{"compound": "Bi2Br3I3", "system": "2D sheet", "method": "DFT-PBE", "remark": "doubtful", "E_vac − E_CBM [eV]": 4.07}
{"compound": "Ru2SnSeS2 (010)", "space_group": "No. 7", "system": "thickness t = 6.0 Å", "method": "DFT-PBEsol", "specific surface energy [J/m²]": 1.16}
{"compound": "WVS4", "system": "neutral S vacancy defect (next to 2 V and 1 W) in a sheet, 36 atoms per supercell", "method": "DFT-PBEsol", "thickness d from the bottommost to the topmost atom [Å]": 3.117, "mean radial displacement of the defect's first coordination shell (positive outward) [Å]": 0.184, "maximum change in position of a host atom [Å]": 0.474}
{"compound": "TiIrO4", "space_group": "Cmmm", "method": "DFT-PBEsol", "electronic density of states near the Fermi level (within about 0.4 eV) [states/eV per atom]": 0.366}
{"compound": "C4Si (10-11)", "space_group": "No. 166", "system": "thickness t = 7.1 Å", "method": "DFT-PBEsol", "specific surface energy [J/m²]": 1.78}
{"compound": "In3GaAlSb5", "space_group": "No. 160", "system": "In-site Pb (site 2 of 3), substituted fraction x = 1/12", "method": "DFT-PBEsol", "calculated HOMO-LUMO energy gap ΔEHL [eV]": 0.000}
{"compound": "HfZrSe4", "space_group": "R-3m", "system": "(11-20) surface, 7.4 Å film", "method": "DFT-PBEsol", "electron work function [eV]": 4.85}
{"compound": "SrAl4", "system": "(100)-cut slab, thickness ≈ 9 Å", "method": "MS2", "electron work function [eV]": 3.71}
{"compound": "Fe4Ni3PdB8", "space_group": "No. 8", "method": "MACE-MPA-0 (machine-learned potential)", "formation energy [eV/atom]": -0.23}
{"compound": "MoP", "space_group": "P-6m2", "system": "(11-20) surface, 9.6 Å film", "method": "DFT (LDA)", "electronic density of states near the Fermi level (within about 0.2 eV) [states/eV per atom]": 0.902}
{"compound": "P-AuBr", "system": "2D sheet, 2 layers thick", "method": "DFT (LDA)", "average electron effective mass [mₑ]": 0.92}
{"compound": "W", "space_group": "Im-3m", "system": "(111) surface, 22.8 Å film", "method": "rVV10", "electronic density of states near the Fermi level (within about 0.2 eV) [states/eV per atom]": 0.433}
{"compound": "BaCaW2O8", "space_group": "No. 5", "method": "DFT-PBE", "a [Å]": 7.833, "lattice parameter b [Å]": 12.22, "c-axis length [Å]": 5.539}
{"compound": "cubic AlP", "method": "PET-MAD-S 1.6 (machine-learned potential)", "average volume per atom [Å³/atom]": 20.5}
{"compound": "MgSnN2", "space_group": "No. 156", "method": "DFT-PBEsol", "calculated Eg [eV]": 0.00, "lab value": "MgSnN2 (alloy, Fm-3m): band gap = 2.3 eV"}
{"compound": "A15 Nb3Sb", "method": "SevenNet-0 (machine-learned potential)", "formation energy [eV/atom]": -0.23}
{"compound": "Hf2Ti4C3N3", "space_group": "No. 8", "system": "neutral Hf vacancy defect (next to 2 C and 4 N), 36 atoms per supercell", "method": "r2SCAN+rVV10", "electronic density of states near the Fermi level (within about 0.4 eV) [states/eV per atom]": 0.230}
{"compound": "In3GaAs3P", "space_group": "No. 38", "method": "DFT-PBEsol", "density [g cm⁻³]": 5.332, "⟨dNN⟩ [Å]": 2.532, "a [Å]": 4.180, "lattice parameter b [Å]": 8.404, "c-axis length [Å]": 11.88, "mean separation ⟨d⟩ between phosphorus and its 4 closest neighbors [Å]": 2.528}
{"compound": "B2 GdCd (110)", "system": "thickness t = 5.3 Å", "method": "DFT-PBEsol", "remark": "doubtful", "electronic density of states near the Fermi level (within about 0.2 eV) [states/eV per atom]": 1.994, "spin polarization P close to the Fermi level [%]": -26.04}
{"compound": "CaMgMn3O8", "space_group": "No. 8", "method": "TPSS", "remark": "doubtful", "average electron effective mass [mₑ]": 2.23}
{"compound": "MgCdZn2O4 (010)", "space_group": "No. 38", "system": "thickness t = 12.0 Å", "method": "DFT-PBE", "specific surface energy [J/m²]": 2.17}
{"compound": "alpha-GeSe", "space_group": "Pnma", "system": "sheet, 1 layer", "method": "rev-vdW-DF2", "formation energy [eV/atom]": -0.13}
{"compound": "C15 HfZn2", "system": "Hf-site Nb, substituted fraction x = 1/8", "method": "DFT-r2SCAN", "a [Å]": 7.257, "⟨dNN⟩ (dopant site, 16-fold coordination) [Å]": 3.019, "volume change per atom [%]": -1.057}
{"compound": "KNaH2 (110)", "space_group": "No. 123", "system": "thickness t = 12.8 Å", "method": "DFT-HSE06", "calculated minimum direct energy gap [eV]": 3.937}
{"compound": "MgIrAl2", "space_group": "Fm-3m", "system": "Ni substituting for Mg, 1 in 8", "method": "DFT-PBE", "a [Å]": 6.187, "⟨dNN⟩ (dopant site, 8-fold coordination) [Å]": 2.546, "volume change per atom [%]": -1.243}
{"compound": "Ni2HgSi (110)", "space_group": "No. 123", "system": "thickness t = 4.0 Å", "method": "DFT-PBE", "electron work function [eV]": 4.68}
{"compound": "Ta2O5", "space_group": "No. 65", "method": "DFT-r2SCAN", "average volume per atom [Å³/atom]": 13.9, "lab value": "Ta2O5 (Pmmm): volume = 12.73 Å³/atom (diffraction)"}
{"compound": "FeCoNi2 (110)", "space_group": "No. 25", "system": "thickness t = 6.1 Å", "method": "MEAM (force field)", "specific surface energy [J/m²]": 1.82}
{"compound": "MoB", "space_group": "I41/amd", "system": "(110) surface, 4.4 Å film", "method": "DFT (LDA)", "specific surface energy [J/m²]": 3.29}
{"compound": "CuGaAl", "space_group": "No. 216", "method": "PET-OMat-S (machine-learned potential)", "modulus of rigidity (Hill average) [GPa]": 31.48, "polycrystalline Young's modulus (Hill) [GPa]": 84.06, "elastic tensor component C11 [GPa]": 116.7, "elastic tensor component C12 [GPa]": 68.97, "elastic tensor component C44 [GPa]": 37.91, "Hill-averaged Poisson ratio": 0.335}
{"compound": "AgCuClBr", "space_group": "P3m1", "system": "(11-20) surface, 7.9 Å film", "method": "DFT (LDA)", "calculated Eg [eV]": 1.08}
{"compound": "Si2GeSn", "space_group": "No. 156", "system": "Sn-site Bi (next to 3 Ge and 1 Si), 12.5% Bi-doped", "method": "DFT (LDA)", "electronic density of states near the Fermi level (within about 0.4 eV) [states/eV per atom]": 0.142}